Simulation summary

Calculations on Nb9FeRu2 in C2/m, no. 12 with r2SCAN yield an electronic density of states near the Fermi level (within about 0.4 eV) of 0.642 states/eV per atom, a polycrystalline shear modulus in the Voigt-Reuss-Hill approximation of 80.50 GPa, an isotropic Young's modulus in the Voigt–Reuss–Hill (VRH) scheme of 214.0 GPa, a highest zone-center phonon frequency of the computed cell of 265.5 cm-1, an excess enthalpy over a mechanical mixture of P4/mmm Nb3Ru and P4/mmm Nb3Fe of 19.70 meV per atom and a polycrystalline Poisson's ratio ν (Hill average) of 0.329.
With r2SCAN, we obtain for ZnSnP2 in P-4m2, no. 115 a directionally averaged lattice thermal conductivity κ_L at 300 K of 46.45 W m⁻¹ K⁻¹, a lattice thermal conductivity perpendicular to the c axis at 300 K of 47.77 W m⁻¹ K⁻¹, a c-axis phonon thermal conductivity κ_ph at T = 300 K of 43.82 W m⁻¹ K⁻¹ and a lattice thermal conductivity (κ_xx + κ_yy + κ_zz)/3 at 300 K with one isotope per element of 55.23 W m⁻¹ K⁻¹. As measured, ZnSnP2 (I-42d) has a thermal conductivity of 4.2 W/(m K) (polycrystal, 300 K, flash thermal diffusivity).
With HSE06, we obtain for MnPd5 in P-62m, no. 189 (+6.75% [1-100]/[11-20] shear strain) (remark: not the ground state) a net magnetic moment μ of 0.98 μB/atom.
Calculations on TiCrSe2 in P-31m, no. 162 with TM (remark: doubtful) yield a net magnetic moment μ of 0.56 μB/atom.